PtCa8Ge15O40 (Cm) by r2SCAN meta-GGA → electronic contribution to the dielectric constant from r2SCAN 3.84
cubic NbRbO3 by DFT (PBEsol) → mass density 5.76 g/cm³, energy above the lowest-energy combination of other phases 37 meV atom⁻¹
Li2Mg3Ni (P-3m1), (01-11) surface, no spin by r2SCAN meta-GGA → work function φ 3.2 eV
Bi3Au2La5Sb2 (P-3m1) by r2SCAN+D4 → incompressibility 64 GPa
AgBi2NbTe2O10 (P-1), (100) surface by r2SCAN meta-GGA → VBM depth below vacuum 5.2 eV
SrLaMnAlO6 (P63/mmc) by HSE06 hybrid DFT → theoretical minimum vertical gap between the valence and conduction bands 3.56 eV
Al2CdTe4 (Pmn21) by r2SCAN+rVV10 → mass density 4.99 g/cm³, energy above the lowest-energy combination of other phases 12 meV atom⁻¹, atomization energy per atom 3.21 eV/atom [expt.: Al2CdTe4 (defect chalcopyrite, I-4): density = 5.1 g/cm³ (structure assignment uncertain)]
TiTa3N4 (P-6m2), (21-30) surface by r2SCAN meta-GGA → specific surface energy 2.7 J/m2
monoclinic TiBa2O4, H at an interstitial site (H(i)) by the study of a defect (r2SCAN, against HSE06's band edges) → defect formation energy (DFE) with EF at the center of the band gap, under defect-favoring growth conditions 0.71 eV
BeKP (P63/mmc), (11-24) facet by r2SCAN meta-GGA → specific surface energy 0.6 J/m2
CaAl2O4 (Pnma) by r2SCAN meta-GGA → incompressibility 137 GPa
KCdZn2B2O6F (P-31c) by r2SCAN meta-GGA → shear modulus of elasticity 34 GPa, elastic modulus (E) 90 GPa
CoFeSc (Imma), (010) facet by r2SCAN meta-GGA → specific surface energy 2.2 J/m2
Ba2BiAlO6 (R-3m) by r2SCAN meta-GGA → net magnetic moment μ 0.0 Bohr magnetons per atom
TiScCuSe2S2 (P4122), (001) facet by r2SCAN meta-GGA → specific surface energy 0.5 J/m2
ZrW3Zn (P4mm) by r2SCAN meta-GGA → average volume per atom 17 A^3/atom
K15Ga7Al8O28NH2F3 (P1), (001) facet by r2SCAN meta-GGA (remark: may be polar) → specific surface energy 0.8 J/m2
VBaO3 (P1) by r2SCAN+U → heat of formation -2.9 eV/atom
Ti4Ir2Au2Zn (I4/mmm), (001) surface, slab: large by r2SCAN meta-GGA → meta-GGA (r2SCAN) adsorption energy for *H 0.37 eV, E_ads of OH (r2SCAN) 0.58 eV, r²SCAN adsorption energy difference ΔE_H − ΔE_OH -0.20 eV
Al2NaCsTe2S2 (C2/m) by r2SCAN+rVV10 → theoretical VBM–CBM gap 2.8 eV
ReCu2Cl6 (R-3) by r2SCAN+rVV10 → shear modulus of elasticity 12 GPa, elastic modulus (E) 30 GPa
orthorhombic LaInO3 (Pnma) by r2SCAN meta-GGA → average volume per atom 14 A^3/atom [expt.: volume = 13.97 Å³/atom (295 K, diffraction)]
SnBeK2Se4 (I-42m) by r2SCAN+rVV10 → mass density 4.23 g/cm³, energy above the lowest-energy combination of other phases 26 meV atom⁻¹, atomization energy per atom 3.50 eV/atom
MnSiN2 (Pna21) by r2SCAN meta-GGA → shear modulus of elasticity 97 GPa, elastic modulus (E) 249 GPa